- Sn3S4Se2 (Cm): PBE+D3(BJ) shortest Se–neighbor distance in the first coordination shell 2.688 Å, longest Se bond length in the first coordination shell 2.711 Å
- Hf3Se5S, two-dimensional crystal, strained +0.8% along both in-plane axes: HSE06@PBE conduction band minimum below the vacuum level 4.55 eV
- orthorhombic cadmium titanium oxide CdTiO3 (Imma): PBE0 calculated band gap 4.17 eV; vs experimental value: CdTiO3 (Pnma): band gap 2.8 eV (powder, diffuse reflectance)
- PbAl2HfO6 (P4/mmm): DFT-PBE (remark: without LO-TO splitting) highest Γ-point phonon frequency 818 cm^-1
- NiAs-type AlP, +1% (0001) biaxial strain, out-of-plane dimension fixed: DFT-PBE lowest Γ-point phonon frequency excluding acoustic modes (imaginary reported as negative) 171.8 cm^-1
- orthorhombic intermetallic AuMgPb8 (C222): MACE-MPA-0 (machine-learned potential) (remark: without LO-TO splitting) highest Γ-point phonon frequency 196 cm^-1
- hexagonal intermetallic InSn (P63/mmc), ε_biax = +1% in the (11-20) plane: DFT-r2SCAN (remark: without LO-TO splitting) highest Γ-point phonon frequency 123 cm^-1
- rhombohedral strontium aluminum titanium oxide SrAl2TiO6 (R32): LAK hole conductivity effective mass (directional harmonic mean) 1.381 mₑ
- tetragonal nickel indium arsenide Ni6InAs (P4/mmm), ε_biax = -1.5% in the (001) plane: DFT-PBE (remark: doubtful) electronic DOS in a window of about ±0.2 eV centered on the Fermi energy 0.617 states/eV per atom
- tetragonal intermetallic MnPtNi6 (P4/mmm): DFT-PBE electronic DOS in a window of about ±0.2 eV centered on the Fermi energy 1.461 states/eV per atom, spin polarization around the Fermi energy -49.66 %, maximum local spin moment 3.332 μB
- trigonal W2Mo2S7Se (P3m1), +2% (0001) biaxial strain, out-of-plane dimension fixed: DFT-PBEsol (remark: doubtful: the gap is so narrow that the bands may be inverted) hole conductivity effective mass (directional harmonic mean) 0.763 mₑ
- trigonal intermetallic Co3Pd4Sn4 (P3m1): revTPSS magnetization M 0.06 μB per atom
- monoclinic yttrium scandium indium nitride YSc6InN8 (C2/m): PET-MAD-S 1.6 (machine-learned potential) lowest Γ-point phonon frequency excluding acoustic modes (imaginary reported as negative) 127.5 cm^-1
- trigonal Zn2SSe (P3m1): DFT-PBEsol cell parameter a 3.885 Å, cell parameter along the c axis 19.09 Å, volumetric mass density 4.826 g/cm³, average nearest-neighbor distance 2.357 Å, shortest Zn–neighbor distance in the first coordination shell 2.317 Å, longest Zn bond length in the first coordination shell 2.449 Å
- chalcopyrite CuAlS2 (I-42d): DFT-PBE CBM effective mass 0.21 mₑ; vs experimental value: electron mass 0.12 m_e (single crystal, exciton reflectivity analysis)
- orthorhombic strontium zirconium titanium oxide Sr2ZrTiO6 (Amm2), relaxed from orthorhombic Amm2: MACE-MPA-0 (machine-learned potential) cell volume per atom 13.8 Å³ per atom
- tetragonal Al2AsSb (P-4m2), using the Ga2AsSb cell parameters: PBE+D3 (remark: without LO-TO splitting) highest Γ-point phonon frequency 355 cm^-1
- HfSSe, two-dimensional crystal: DFT (LDA) conduction band minimum below the vacuum level 5.33 eV
- TaTiC2 (R-3m), on the lattice of WTiC2: DFT-PBEsol electronic DOS in a window of about ±0.2 eV centered on the Fermi energy 0.290 states/eV per atom, mean Fermi velocity ⟨v_F⟩ 6.861 10⁵ m/s
- famatinite-type Cu3SbSe4, shear strain of +3% between the [110] and [001] directions: DFT-PBE calculated band gap 0.00 eV; vs experimental value: unstrained Cu3SbSe4 (I-42m): band gap 0.31 eV
- hexagonal Mn2SeTe (P-6m2): MACE-MPA-0 (machine-learned potential) (remark: not the ground state) isotropic shear modulus μ (Hill approximation) 24.02 GPa, Young's modulus (Voigt–Reuss–Hill average) 61.28 GPa, elastic constant C11 77.52 GPa, elastic constant C12 36.72 GPa, elastic constant C13 27.62 GPa, elastic constant C33 71.88 GPa
- tetragonal ZrO2, under uniaxial strain of -1.2% in the [001] direction: MACE-MPA-0 (machine-learned potential) lowest Γ-point phonon frequency excluding acoustic modes (imaginary reported as negative) 13.58 cm^-1
- tetragonal intermetallic NbRuCoAl (P4mm), ε_biax = -0.8% in the (001) plane: DFT-PBE calculated band gap 0.00 eV
- rhombohedral barium zirconium sulfide BaZrS2 (R-3m): DFT-PBE cell parameter a 3.939 Å, cell parameter along the c axis 20.96 Å, volumetric mass density 5.176 g/cm³, average nearest-neighbor distance 2.774 Å, shortest S–neighbor distance in the first coordination shell 2.667 Å, longest S bond length in the first coordination shell 2.667 Å
- tetragonal Ti2CN (P4/mmm): DFT-PBEsol cell volume per atom 9.6 Å³ per atom
- tetragonal lead zirconium titanium oxide Pb2ZrTiO6 (P4mm), ε_biax = -3% in the (001) plane: DFT-PBEsol calculated lowest direct band-gap energy E_dir 2.663 eV
- tetragonal Ga2PAs (P-4m2): PBE+D4 isotropic shear modulus μ (Hill approximation) 47.86 GPa, Young's modulus (Voigt–Reuss–Hill average) 119.1 GPa, elastic constant C11 150.9 GPa, elastic constant C12 26.71 GPa, elastic constant C13 55.75 GPa
- hexagonal niobium molybdenum sulfide NbMoS4 (P-6m2): DFT (LDA) formation enthalpy -1.34 eV atom⁻¹
- KAlMo2O8 (P-3m1): DFT-PBE cell volume per atom 16.6 Å³ per atom
- rhombohedral lithium silver oxide LiAgO (R3m): MACE-MPA-0 (machine-learned potential) elastic constant C44 17.36 GPa
- bcc Mo: EAM (force field) polycrystalline longitudinal sound velocity 6.465 km/s, v_t (polycrystal) 3.483 km/s, θ_D from the mean sound velocity 463.0 K; vs experimental value: longitudinal speed of sound 6250 m/s, or 6.25 km/s (bcc), transverse speed of sound 3510 m/s, Debye temperature 460 K (calorimetric, natural isotopic composition)
- trigonal In2BAs3 (P3m1), under uniaxial strain of +1% in the [0001] direction: DFT-PBEsol cell parameter a 3.983 Å, cell parameter along the c axis 10.14 Å, volumetric mass density 5.546 g/cm³, average nearest-neighbor distance 2.360 Å, shortest In–neighbor distance in the first coordination shell 2.556 Å, longest In bond length in the first coordination shell 2.636 Å